Computed values

| Crystal | Symmetry | System | expt. | Functional | Remark | Volume [A^3/atom] |
|---|---|---|---|---|---|---|
| Ti₂PbBaO₆ | Pmm2, #25 | - | - | DFT-PBEsol | - | 13 |
| Tl₃Cl₂Br | P6̄m2, #187 | - | - | DFT-PBE | - | 36 |
| Hf2NbO6 | P-3m1 | - | - | DFT-PBE | - | 11 |
| Hf9Mo3CrAs | P63/mmc | - | - | DFT-PBE | - | 20 |
| ordered Ga₀.₅Al₀.₅As | P3m1, #156 | -1% biaxial strain in the (0001) plane | - | DFT-PBEsol | - | 23 |
| MgZrRuIn | P4mm | +3% uniaxial strain along [110] | - | DFT-PBEsol | - | 19 |
| AlBN2 | P3m1 | - | - | SevenNet-l3i5 (machine-learned potential) | - | 8 |
| Ge₂InSbTe₅ | Cm, #8 | - | - | DFT-PBE | - | 33 |
| NbHfPb₂O₆ | P4/mmm, #123 | - | - | PET-OMat-S (machine-learned potential) | - | 14 |
| ordered Sn₀.₂₅Ge₀.₅₆₂₅Si₀.₁₈₇₅ | Cm, #8 | -1% biaxial strain in the (100) plane | - | MACE-MPA-0 (machine-learned potential) | - | 25 |
| SbS₂ | C2/c, #15 | - | - | optB88-vdW | - | 24 |
| TiHf₂S₃Se₃ | P3m1, #156 | +2.4% biaxial strain in the (0001) plane | - | PET-OMAD-S+D3(BJ) (machine-learned potential) | - | 21 |
| cubic TiPbO₃ | Pm3̄m, #221 | - | TiPbO3 (P4mm): volume 12.68 Å³/atom (298 K, diffraction) | PET-OMat-S (machine-learned potential) | - | 13 |
| zinc-blende GaN | - | +1.5% uniaxial strain along [001] | unstrained GaN (P63mc): volume 11.52 Å³/atom (diffraction) | r2SCAN+D3(BJ) | - | 12 |
| Ga₃AsBi₂ | Imm2, #44 | - | - | DFT-PBE | - | 30 |
| 4H-ZnSe | P6₃mc, #186 | - | ZnSe (F-43m): volume 22.76 Å³/atom (diffraction) | DFT-PBE | - | 24 |
| MnLiPO₄ | Pnma, #62 | - | volume 10.81 Å³/atom (diffraction) | PET-OMat-S (machine-learned potential) | not the ground state | 11 |
| simple cubic Sb | - | - | volume 31.55 Å³/atom (diffraction) | DFT (LDA) | - | 29 |
| tetragonal SiS₂ | I4̄2d, #122 | - | volume 21.34 Å³/atom (diffraction) | PET-OMat-S+D3(BJ) (machine-learned potential) | - | 21 |
| PbAl2ZrO6 | Imm2 | - | - | MACE-MPA-0 (machine-learned potential) | - | 11 |
| ordered Zr₀.₅Ti₀.₅O₂ | Cmmm, #65 | - | - | rigid-ion Morse (force field) | - | 12 |
| MoHfLi₂O₆ | R3, #146 | - | - | PET-OMat-S (machine-learned potential) | - | 11 |
| Nb₂SrC₂ | P2/m, #10 | +2% biaxial strain in the (010) plane | - | DFT-PBEsol | - | 17 |
| PbAu₂PSb | Amm2, #38 | +1.2% uniaxial strain along [010] | - | DFT-PBEsol | - | 25 |